- AsLiPb (space group P42/mmc): r²SCAN mean atomic volume 28.1 Å^3/atom
- Y4P2O3 (space group P-6m2): PBE mean atomic volume 18.4 Å^3/atom
- beta-bismuth trifluoride: PET-OMAD-S (machine-learned potential) mean atomic volume 13.9 Å^3/atom [observed: BiF3 (Fm-3m): volume = 12.10 Å³/atom (295 K, diffraction)]
- Al7Co4Cu3 (space group P3m1): EAM (force field) (remark: doubtful: it relaxed to a cell whose proportions differ from the given one's by over 8%) mean atomic volume 13.9 Å^3/atom
- rock-salt boron nitride: non-SCC DFTB (tight binding) mean atomic volume 7.0 Å^3/atom [observed: BN (F-43m): volume = 5.91 Å³/atom (diffraction)]
- Pb (space group Fm-3m): PBEsol mean atomic volume 30.0 Å^3/atom [observed: volume = 30.33 Å³/atom (diffraction)]
- C6Si5Sn (space group Cm), (001)-plane biaxial strain: -1.2%: r²SCAN mean atomic volume 11.0 Å^3/atom
- Cd3ZnSe4 (space group P21), +1% uniaxial strain along [001]: Stillinger-Weber (force field) mean atomic volume 26.5 Å^3/atom
- Cd3Mg2Te6Zn (space group C222): r²SCAN mean atomic volume 33.5 Å^3/atom
- Si8TaTi4Zr3 (space group Pmm2): PBE mean atomic volume 16.1 Å^3/atom
- PtSi4Ti3 (space group Pm), (001)-plane biaxial strain: -0.8%: PBEsol mean atomic volume 14.5 Å^3/atom
- AlInMn2Sn2 (space group P4mm), alternating spin-up and spin-down (100) planes: LDA mean atomic volume 18.4 Å^3/atom